| Compound | Symmetry | measured | Functional | Remark | Result |
|---|---|---|---|---|---|
| NiNa4OF4 | P4/nmm | - | r2SCAN meta-GGA | - | largest atomic moment 1.59 μB; magnetisation 0.00 T; lead of parallel spins over the best other order -75 meV per magnetic atom |
| cesium manganese oxide (Cs2MnO3) | P2_1/m | - | r2SCAN+U | - | largest atomic moment 2.59 μB; magnetisation 0.00 T; lead of parallel spins over the best other order -84.7 meV per magnetic atom |
| Ac2MnPoO6 | Fm-3m | - | PBE+U | - | largest atomic moment 4.04 μB; magnetisation 0.00 T; lead of parallel spins over the best other order -24 meV per magnetic atom |
| BaCoS2 | I-42d | BaCoS2 (P4/nmm): ordered moment = 3 μB (for Co, roughly, by neutron diffraction, on a powder) | r2SCAN meta-GGA | - | largest atomic moment 2.23 μB; magnetisation 0.00 T; lead of parallel spins over the best other order -94 meV per magnetic atom |
| Cs3CuF6 | Fm-3m | - | DFT (PBE) | - | largest atomic moment 1.10 μB; magnetisation 0.00 T; lead of parallel spins over the best other order -6.1 meV per magnetic atom |
| Mn-Be compound MnBe | P6_3/mmc | - | r2SCAN meta-GGA | - | largest atomic moment 3.32 μB; magnetisation 0.52 T; size of the spin polarisation at Fermi level 19 %; lead of parallel spins over the best other order -51 meV per magnetic atom |
| U-Au-Be compound UAu2Be2 | Fmmm | - | DFT (PBE) | - | largest atomic moment 2.26 μB; magnetisation 0.00 T; size of the spin polarisation at Fermi level 0.0 %; lead of parallel spins over the best other order -38 meV per magnetic atom |
| Eu3P2O8 | R-3m | - | DFT (PBE) | - | largest atomic moment 7.15 μB; magnetisation 0.62 T; size of the spin polarisation at Fermi level 87 %; lead of parallel spins over the best other order 0.0 meV per magnetic atom |
| Tl2NpF6 | Cmcm | - | r2SCAN meta-GGA | - | largest atomic moment 2.57 μB; magnetisation 0.00 T; lead of parallel spins over the best other order -2 meV per magnetic atom |
| manganese germanide (Mn2Ge) | F-43m | - | r2SCAN meta-GGA | - | largest atomic moment 3.68 μB; magnetisation 0.07 T; size of the spin polarisation at Fermi level 33 % |
| rubidium cobalt fluoride (RbCoF4) | P4/mbm | - | HSE06 hybrid DFT | - | largest atomic moment 3.15 μB; magnetisation 0.00 T; lead of parallel spins over the best other order -79 meV per magnetic atom |
| calcium chromium oxide (Ca3Cr2O6) | C2/m | - | r2SCAN+U | the magnetic order is undecided | largest atomic moment 2.46 μB; magnetisation 0.00 T; lead of parallel spins over the best other order 0.0 meV per magnetic atom |
| K8Cu3O8 | C2/m | - | r2SCAN meta-GGA | - | largest atomic moment 0.54 μB; magnetisation 0.00 T; lead of parallel spins over the best other order -1 meV per magnetic atom |
| cerium iron nickel silicide (CeFe2Ni2Si) | Cmmm | - | r2SCAN meta-GGA | - | largest atomic moment 2.69 μB; magnetisation 0.00 T; size of the spin polarisation at Fermi level 0.0 % |
| sodium lanthanum gadolinium telluride (Na2LaGdTe4) | Cccm | - | r2SCAN+rVV10 | - | largest atomic moment 7.03 μB; magnetisation 0.00 T; lead of parallel spins over the best other order -5 meV per magnetic atom |
| V3O5(OH) | Pmn21 | - | r2SCAN meta-GGA | - | largest atomic moment 1.21 μB; magnetisation 0.51 T; size of the spin polarisation at Fermi level 100 %; lead of parallel spins over the best other order 82 meV per magnetic atom |
| KBiFe2O5 | R3 | - | r2SCAN+U | - | largest atomic moment 4.01 μB; magnetisation 0.00 T; lead of parallel spins over the best other order -155 meV per magnetic atom |
| barium yttrium copper oxide (Ba2YCu3O7) | Pmmm | - | r2SCAN meta-GGA | - | largest atomic moment 0.40 μB; magnetisation 0.00 T; size of the spin polarisation at Fermi level 0.0 %; lead of parallel spins over the best other order -26 meV per magnetic atom |
| lithium chromium chloride (LiCr2Cl6) | C2 | - | r2SCAN+U | - | largest atomic moment 3.42 μB; magnetisation 0.45 T; lead of parallel spins over the best other order 12 meV per magnetic atom |
| rubidium iron oxide (RbFeO2) | P2_12_12_1 | RbFeO2 (Pbca): ordered moment = 3.925 μB (for Fe, neutron powder diffraction) | r2SCAN meta-GGA | - | largest atomic moment 3.48 μB; magnetisation 0.00 T; lead of parallel spins over the best other order -472 meV per magnetic atom |
| gadolinium molybdenum selenide (GdMo6Se8) | R-3 | - | r2SCAN meta-GGA | the magnetic order is undecided | largest atomic moment 6.97 μB; magnetisation 0.00 T; size of the spin polarisation at Fermi level 0.0 %; lead of parallel spins over the best other order -1 meV per magnetic atom |
| lithium gadolinium tungsten boride (LiGdW2B6) | Pm | - | r2SCAN meta-GGA | - | largest atomic moment 7.00 μB; magnetisation 0.00 T; size of the spin polarisation at Fermi level 0.0 %; lead of parallel spins over the best other order -1 meV per magnetic atom |
| MnTiI2Cl2 | P-3m1 | - | HSE06 hybrid DFT | - | largest atomic moment 4.56 μB; magnetisation 0.00 T |
| chromium oxide (Cr3O5) | C2/c | - | r2SCAN+U | - | largest atomic moment 2.24 μB; magnetisation 1.18 T; size of the spin polarisation at Fermi level 100 %; lead of parallel spins over the best other order 15 meV per magnetic atom |
| Fe2ZrSiB | Cmcm | - | r2SCAN meta-GGA | - | largest atomic moment 1.78 μB; magnetisation 0.00 T; size of the spin polarisation at Fermi level 0.0 %; lead of parallel spins over the best other order -44 meV per magnetic atom |
| K2Mn3V2O8(CO3) | P63/m | - | r2SCAN+U | the magnetic order is undecided | largest atomic moment 4.17 μB; magnetisation 0.00 T; lead of parallel spins over the best other order -39 meV per magnetic atom |
| Y-Co-Ni compound Y13Co4Ni2 | Immm | - | r2SCAN meta-GGA | - | largest atomic moment 1.01 μB; magnetisation 0.04 T; size of the spin polarisation at Fermi level 46 %; lead of parallel spins over the best other order 0.0 meV per magnetic atom |
| rubidium manganese iron sulfide (RbMnFeS3) | C222_1 | - | r2SCAN meta-GGA | - | largest atomic moment 4.16 μB; magnetisation 0.00 T; lead of parallel spins over the best other order -295 meV per magnetic atom |
| lead iron oxide (Pb4Fe5O11) | I-4 | - | r2SCAN+U | - | largest atomic moment 3.68 μB; magnetisation 0.00 T; lead of parallel spins over the best other order -174 meV per magnetic atom |
| Na6Ni3Sn7O20 | Pm | - | r2SCAN+U | the magnetic order is undecided | largest atomic moment 1.64 μB; magnetisation 0.05 T; lead of parallel spins over the best other order -7 meV per magnetic atom |
| MnLiSbSe4 | I-4 | - | r2SCAN meta-GGA | - | largest atomic moment 4.29 μB; magnetisation 0.00 T; lead of parallel spins over the best other order -14.4 meV per magnetic atom |
| europium silver antimonide (EuAg4Sb2) | R-3m | saturation moment per atom = 0.9857 μB (trigonal CaCu4P2-type, single crystal, in a saturating field, 2 K, VSM magnetisation) | r2SCAN meta-GGA | - | largest atomic moment 6.86 μB; magnetisation 0.51 T; size of the spin polarisation at Fermi level 45 %; lead of parallel spins over the best other order 7 meV per magnetic atom |